DFT results

In experiments on Ag2Se (P212121), the band gap is 0.15 eV, the band gap is 0.2 eV (polycrystal) and the density is 8.19 g/cm³.
Task: estimate the hybrid DFT (HSE06) result for Ag2Se (Pnma).
Answer: theoretical minimum direct energy gap 0.28 eV, theoretical energy gap including spin-orbit interaction 0.27 eV, ρ 7.88 g cm⁻³ and decomposition energy (negative if stable) 27 meV atom⁻¹

Q: What does hybrid DFT (HSE06) give for osmium ditelluride (Pnnm, orthorhombic)?
A: The theoretical minimum direct energy gap is 1.58 eV.

Q: What does hybrid DFT (HSE06) give for CdInAlS4 (I-4)?
A: The theoretical minimum direct energy gap is 3.19 eV.

Q: What does hybrid DFT (HSE06) give for MgAl2SiN4 (Pmn21)?
A: The theoretical minimum direct energy gap is 5.80 eV.

Q: What does r2SCAN+U give for CaTi2O4 (Cmcm)?
A: The theoretical minimum direct energy gap is 1.26 eV.

In the lab, SbSI (Pnma) shows a smallest direct gap of 1.88 eV (paraelectric, along c, 298 K, E parallel to c, absorption edge).
Task: estimate the hybrid DFT (HSE06) result for paraelectric antimony sulphoiodide (Pnma, orthorhombic).
Answer: theoretical minimum direct energy gap 2.42 eV

Task: estimate the hybrid DFT (HSE06) result for Cu1 Ga1 Hg2 S4 (I-4, tetragonal).
Answer: theoretical minimum direct energy gap 1.02 eV, theoretical energy gap including spin-orbit interaction 1.01 eV, ρ 6.21 g cm⁻³ and decomposition energy (negative if stable) 7 meV atom⁻¹

In the lab, Ca3Ga3TaSi2O14 (P321) shows a density of 4.63 g/cm³ (langasite type, single crystal, 298 K).
Q: What does r2SCANh give for calcium tantalum gallium silicate (P321, trigonal)?
A: The theoretical minimum direct energy gap is 5.81 eV, the ρ is 4.66 g cm⁻³ and the decomposition energy (negative if stable) is 3 meV atom⁻¹.